Calculated properties

Ge2SbScSe5, isolated sheet, -1% in-plane biaxial strain by DFT-PBEsol -> average distance from each atom to its closest neighbor 2.717 Å, height difference Δz between the highest and lowest atoms 13.09 Å, shortest Se nearest-neighbour distance 2.593 Å, distance from Se to its farthest first-shell neighbor 2.967 Å
Pb2SnTiO6 [P4/mmm] by PBE+rVV10L (remark: doubtful) -> directionally averaged hole effective mass (harmonic mean) 0.489 m_0
InGaAlP3 [P3m1] by PET-MAD-S 1.6 (machine-learned potential) -> C44 33.73 GPa
FeCo6Pt [P4/mmm], under biaxial strain of +1.5% in the (110) plane by DFT-PBE -> density of states N(E) averaged over approximately E_F ± 0.2 eV 1.150 states/eV per atom, spin polarisation near the Fermi level -69.64 %, largest on-site spin moment 2.594 μ_B
NaZnF3 [Pnma] by DFT (LDA) -> volume 11.0 Å3/atom; vs observed: volume = 11.72 Å³/atom (293 K, diffraction)
TeSe [P3221], (0001)-plane biaxial strain: +1.6%, cell clamped out of plane by DFT (LDA) -> ΔE vs. the undeformed cell 3.122 meV atom⁻¹, ⟨σ_∥⟩ (tension positive) 1.079 GPa
AuInCl4 [C2/m], pressure: 0.5 GPa by PET-OMat-S+D3(BJ) (machine-learned potential) -> volume 25.2 Å3/atom
sphalerite (ZnS) by DFT (LDA) -> volume 18.7 Å3/atom; vs observed: volume = 20.51 Å³/atom (diffraction)
TiSnS4 [P-3m1], under biaxial strain of +1.6% in the (0001) plane by DFT (LDA) -> minimum optical phonon frequency ω_min at the Γ point (imaginary modes negative) 36.23 1/cm
SrLaFeTiO6 [F-43m], -1.5% [111] uniaxial strain by DFT-PBEsol -> density of states N(E) averaged over approximately E_F ± 0.2 eV 0.387 states/eV per atom, spin polarisation near the Fermi level -99.99 %, largest on-site spin moment 0.930 μ_B, ΔE vs. the undeformed cell 2.225 meV atom⁻¹, σ_uniaxial (tensile > 0) -4.122 GPa
cassiterite (SnO2) by rev-vdW-DF2 -> calculated E_g^dir 0.381 eV; vs observed: band gap = 3.7 eV (rutile, 0 K)
Al5BN6 [P3m1] by DFT-r2SCAN -> volume 9.7 Å3/atom
FeAu2Ni [P4/mmm] by DFT-PBE (remark: not the ground state) -> net magnetization 0.94 Bohr magnetons per atom
Sc3GaAl4N8 [R-3m] by DFT-PBEsol -> calculated electronic band gap 1.28 eV
IrCo4Ni2 [Cm], sheared by +1.8% between the [100] and [010] axes by DFT (LDA) -> net magnetization 0.94 Bohr magnetons per atom
fcc Pd by DFT-PBEsol -> density of states N(E) averaged over approximately E_F ± 0.2 eV 2.127 states/eV per atom, average v_F 2.997 10⁵ m/s, isotropically averaged Drude plasma energy 7.464 eV, direction-averaged ρλ 4.078 10⁻¹⁶ Ω m²; vs observed: plasma energy = 5.5 eV
GeSi3C3Sn [P3m1] by PET-OMat-S (machine-learned potential) -> E_f 0.31 eV per atom
ZrTaNb2N4 [P-6m2], +1.5% [0001] uniaxial strain by rev-vdW-DF2 -> volume 11.1 Å3/atom
GeNBr, isolated sheet by HSE06@PBE -> calculated electronic band gap 2.51 eV
SbB5P6 [Amm2] by vdW-DF-cx -> density of states N(E) averaged over approximately E_F ± 0.4 eV 0.279 states/eV per atom
SiSn [R3m] by MACE-MPA-0 (machine-learned potential) -> minimum optical phonon frequency ω_min at the Γ point (imaginary modes negative) 35.00 1/cm
In4P3As [Amm2], +2% [001] uniaxial strain by TPSS -> calculated electronic band gap 0.40 eV
GeSi7 [Cm], starting from the P1 structure by DFT-r2SCAN (remark: doubtful: it includes the strain energy of another functional's geometry) -> E_f 0.01 eV per atom
MnFeP2O6 [Cm] by DFT-PBE -> ρ 2.866 g cm⁻³, average distance from each atom to its closest neighbor 1.664 Å, unit-cell parameter a 6.469 Å, unit cell dimension b 5.666 Å, cell length c 9.008 Å, conventional unit-cell parameter β 109.4 deg